* hexagonal GaInO₃ (No. 194), under +1.5% shear between [0001] and [11-20]: GGA-PBEsol static dielectric constant 12.8
* GaAl3Sb4 (P3m1): r²SCAN lowest optical phonon at the zone centre (negative if imaginary) 40.73 cm⁻¹
* ordered Ba₂Zn₀.₅Cd₀.₅ (No. 65): AM05 density of states within about 0.4 eV of the Fermi level 1.040 states/eV per atom
* Ag₃Pd₂Mg₃ (No. 189): SevenNet-0 (machine-learned potential) lowest optical phonon at the zone centre (negative if imaginary) 37.88 cm⁻¹
* Cu₂AuIr (No. 160): r²SCAN density 15.43 g/cm³, mean distance to the nearest neighbour 2.575 Å, lattice constant a 2.717 Å, lattice constant c 26.06 Å, mean distance from the Ir site to its 12 nearest neighbours 2.740 Å
* Sc₃LaSe₄O₄ (No. 5): GGA-PBEsol shear modulus (Hill average) 35.46 GPa, Young's modulus (Hill average) 95.35 GPa, highest zone-centre vibration of the computed cell 559.2 cm⁻¹, Poisson's ratio (Hill average) 0.345, longitudinal speed of sound in a polycrystal 5.218 km/s, transverse speed of sound in a polycrystal 2.540 km/s
* In₆As₅N (No. 157), (10-10) in-plane biaxial strain of -1%: GFN1-xTB (tight binding) (remark: without LO-TO splitting) highest zone-center phonon 402 cm⁻¹
* ordered Sn₀.₅Ge₀.₅S₀.₅Se₀.₅ (No. 160), at 1.5 gigapascals: SCAN+rVV10 volume 23.0 Å³ per atom
* ordered Mg₀.₄Cd₀.₆S₀.₂Se₀.₈ (No. 160), (0001) plane strained biaxially by +1.5%, remaining dimensions unchanged: r²SCAN computed smallest direct gap 1.562 eV
* Ba₄AsTe₂I (No. 139): TPSS (remark: doubtful: it includes the strain energy of another functional's geometry) formation energy -1.73 eV per atom
* GaV₂C MAX phase, +3.6% [11-20] uniaxial strain, lateral dimensions fixed: r²SCAN lowest optical phonon at the zone centre (negative if imaginary) 93.76 cm⁻¹
* Ta₂TiC₃ (No. 12): LDA density of states within about 0.4 eV of the Fermi level 0.310 states/eV per atom
* Bi₂Te₅ (No. 12): r2SCAN+D3(BJ) volume 35.6 Å³ per atom
* Pb3FeNb2O9 (P-3m1): GGA-PBEsol (remark: doubtful) density of states within about 0.4 eV of the Fermi level 0.196 states/eV per atom, spin polarisation near the Fermi level -88.59 %, largest spin moment on one atom 3.595 μB
* AuTa (No. 221), SL with (m, n) = (1, 1): SCAN volume 17.3 Å³ per atom
* Pb₂Fe (No. 136): HSE (remark: not the ground state) density of states within about 0.2 eV of the Fermi level 0.453 states/eV per atom, spin polarisation near the Fermi level -35.88 %, largest spin moment on one atom 3.274 μB
* MgAgAl4 (C2/m): LDA (VWN) density of states within about 0.2 eV of the Fermi level 0.368 states/eV per atom
* Mo₂Ta (No. 63): r2SCAN+rVV10 density of states within about 0.2 eV of the Fermi level 0.429 states/eV per atom
* AlCuAg₂ (No. 47): r²SCAN density of states within about 0.2 eV of the Fermi level 0.263 states/eV per atom, mean Fermi velocity 11.48 10⁵ m/s
* GeS₂ (No. 122): AM05 lowest optical phonon at the zone centre (negative if imaginary) 86.93 cm⁻¹
* Ge3SeTe2 (P3m1): GGA-PBEsol lowest optical phonon at the zone centre (negative if imaginary) 63.21 cm⁻¹
* alpha-As2Te3 (C2/m), -1% biaxial strain in the (001) plane: r2SCAN+D4+SOC volume 29.2 Å³ per atom; vs expt.: unstrained As2Te3 (C2/m): volume = 28.35 Å³/atom (300 K, diffraction)
* AgSeF₆ (No. 225), constrained to the AgTeF₆ lattice: LDA+SOC density of states within about 0.2 eV of the Fermi level 0.200 states/eV per atom
* gamma''-Ni₃Nb (No. 139): r²SCAN resistivity times mean free path, ρλ (in the basal plane) 11.85 10⁻¹⁶ Ω m², resistivity times mean free path, ρλ (along c) 17.85 10⁻¹⁶ Ω m²
* Ag₂TlNaTe₂ (No. 164): HSE computed smallest direct gap 1.079 eV
* GaSbSeTe₂ (No. 12): r2SCAN+D3(BJ) volume 31.0 Å³ per atom
* Sc3CoAl3SiGe (P-6): MACE-MPA-0 (machine-learned potential) bulk modulus 110 GPa
* CdPtSc (No. 107): rev-vdW-DF2 density of states within about 0.2 eV of the Fermi level 0.326 states/eV per atom, mean Fermi velocity 5.417 10⁵ m/s
* ordered Cd₀.₈Hg₀.₂S₀.₂Te₀.₈ (No. 160): r²SCAN hole mass (harmonic mean over directions) 0.140 m_e
* TaTiW2 (P2/m): HSE volume 16.4 Å³ per atom
* ordered BaI₀.₅Br₁.₅ (No. 115): AM05 computed band gap 4.17 eV
* Cs₂AsF₅ (No. 107): GGA-PBEsol static dielectric constant 7.0